Simulation summary

Compound	Symmetry	System	Theory	Remark	Result	experimental value
β-MnS	F-43m, #216	-	HSEsol	-	Mn spin moment 4.24 Bohr magnetons	ordered moment = 5 μB (β, for Mn, 4.7 K)
bismuthinite (Bi2S3)	Pnma	-	r²SCAN+rVV10	-	computed band gap 1.60 eV	band gap = 1.3 eV (direct)
B2 YIr	Pm-3m, #221	-	vdW-DF2	-	volume 21.8 Å^3/atom	volume = 19.65 Å³/atom (diffraction)
orthorhombic BaSm2ZnO5	Pnma, #62	-	PBE0	of the electrons alone, at long wavelengths	refractive index 2.01; birefringence magnitude 0.0233	-
kotoite-type Mg3(BO3)2	-	-	B3LYP	-	computed smallest direct band-gap energy Eg,dir 7.85 eV	-
B2 CoAl	Pm-3m, #221	-	r²SCAN-L	-	Co spin moment 0.00 Bohr magnetons	-
tetragonal AgAlTe2	I-42d, #122	-	r²SCAN0	-	computed smallest direct band-gap energy Eg,dir 3.10 eV	band gap = 2.35 eV (chalcopyrite)
LiMnPO4	Pnma	-	r²SCAN+rVV10	-	Mn spin moment 4.19 Bohr magnetons	ordered moment = 5.2 μB (olivine, for Mn, neutron diffraction)
rhombohedral KAl3(SO4)2(OH)6	R-3m, #166	-	PBEsol, at 300 K with vibrations, on the crystal relaxed again in that	-	volume 9.5 Å^3/atom	volume = 9.32 Å³/atom (diffraction)
shandite Co3Sn2S2	-	-	PBE0	-	heat of formation -0.30 eV/atom	-
LBO (LiB3O5)	-	-	revPBE+D3	-	length of lattice vector a 8.399 Å; unit cell dimension b 7.383 Å; lattice parameter c 5.213 Å	a = 8.46, b = 7.381, c = 5.17 Å (248 K, diffraction, on the paper's own axes)
AlSb	-	-	HSE06+D3	-	zone-center TO phonon frequency 333 cm-1	zone-centre TO phonon = 319 cm⁻¹ (300 K)
C15 LuFe2	-	-	HSE06	-	length of lattice vector a 7.463 Å	a = 7.217 Å (MgCu2 type)
IrSi3	P63mc	-	OFR2	-	heat of formation 0.11 eV/atom	-
SrCd2Sb2	P-3m1	-	LDA	-	length of lattice vector a 4.645 Å; lattice parameter c 7.622 Å	a = 4.709, c = 7.822 Å (diffraction)
α-TiPd	-	-	revPBE+D3	-	heat of formation -0.56 eV/atom	-
Y3Ga5O12	Ia-3d	-	PBE0	-	computed smallest direct band-gap energy Eg,dir 6.08 eV	optical gap = 5.93 eV (8 K, host exciton peak)
monazite NdPO4	-	-	HSE06	-	heat of formation -3.14 eV/atom	formation enthalpy = -1965 kJ/mol (monazite, powder, 298.15 K, high temperature drop solution calorimetry)
olivine LiNiPO4	-	-	PBE+U	the highest polar mode's	zone-center TO phonon frequency 1092 cm-1	-
garnet-type Co3Al2Si3O12	-	-	AM05	in its own antiferromagnetic order	net magnetization 0.00 Bohr magnetons per atom	-
ZnTe	F-43m	-	vdW-DF3-opt2	-	K0 47 GPa	bulk modulus = 51 GPa
alpha-BaZn2As2	Pnma, #62	-	SCAN	-	volume 22.9 Å^3/atom	volume = 23.19 Å³/atom (diffraction)
InAlP2	I-42d	on the r2SCAN structure	CAM-B3LYP	-	computed band gap 5.03 eV	Al0.5In0.5P (alloy, F-43m): smallest direct gap = 2.69 eV (film, 5 K)
orthorhombic AgNbO3	Pbcm, #57	-	r²SCAN	-	length of lattice vector a 5.575 Å; unit cell dimension b 5.639 Å; lattice parameter c 15.579 Å	a = 5.546, b = 5.603, c = 15.636 Å (292 K, diffraction, on the paper's own axes)
α-Fe2O3	-	-	PBE0	-	shear modulus (isotropic average) 93.9 GPa; polycrystalline Young's modulus E 247 GPa; polycrystalline Poisson's ratio ν 0.314; stiffness matrix element C11 372 GPa; stiffness matrix element C12 177 GPa; stiffness matrix element C13 143 GPa	shear modulus = 92.8 GPa (hematite, isotropic mean value for mineral), Young's modulus = 275 GPa (hematite), Poisson's ratio = 0.308 (hematite, polycrystal, 298 K, ultrasonic interferometry), C11 = 355.9 GPa (single crystal, 298 K, ultrasonic)
orthorhombic Ba5In4Te4S7	Imm2, #44	-	optB86b-vdW	-	computed band gap 1.19 eV	band gap = 2.13 eV (optical absorption edge)
cotunnite-type SrH2	Pnma	-	r²SCAN	-	volume 14.8 Å^3/atom	volume = 14.93 Å³/atom (293 K, diffraction)
YPtSb	F-43m	-	r²SCAN+D4	-	heat of formation -1.35 eV/atom	-
Li2In2GeS6	Cc	-	PBEsol	-	volume 22.2 Å^3/atom	volume = 22.29 Å³/atom (296 K, diffraction)
Be3Mn4Si3O12S	P-43n	-	HSE06	-	shear modulus (isotropic average) 49.0 GPa; polycrystalline Young's modulus E 130 GPa; polycrystalline Poisson's ratio ν 0.323; stiffness matrix element C11 175 GPa; stiffness matrix element C12 95.4 GPa; stiffness matrix element C13 95.4 GPa	-
Re2O7	P212121	-	BEEF-vdW, with its ensemble's spread	-	heat of formation -1.57 eV/atom	formation enthalpy = -1240.1 kJ/mol, or -1.4281 eV/atom (298 K)
spinel ZnCr2S4	Fd-3m	-	vdW-DF-cx	-	computed band gap 0.66 eV	-